With HSE06, we obtain for caesium metaphosphate (CsPO3) (P21/c) a formation energy from the elements of -2.35 eV/atom. In experiments on it, the formation enthalpy is -1241 kJ/mol, or -2.573 eV/atom (298.15 K, National Bureau of Standards evaluation).
With HSE06, we obtain for Ac2CdO4 (I4/mmm) a calculated Eg of 1.19 eV.